DFT results

Q: What does DFT-r2SCAN give for monoclinic AsNbP2Ta2 (Cc)?
A: The volume is 16 Å³ per atom.

Q: What does r2SCAN+rVV10 give for tetragonal N2SiSr (I-42d)?
A: The volume is 13 Å³ per atom.
As measured, N2SiSr (P21/c) has a volume of 13.81 Å³/atom (diffraction).

Q: What does PET-OMat-S (machine-learned potential) give for MgY2Al7 (P-4m2)?
A: The volume is 21 Å³ per atom.

Q: What does vdW-DF-cx give for tetragonal HfPd2Zr3 (P4mm)?
A: The volume is 19 Å³ per atom.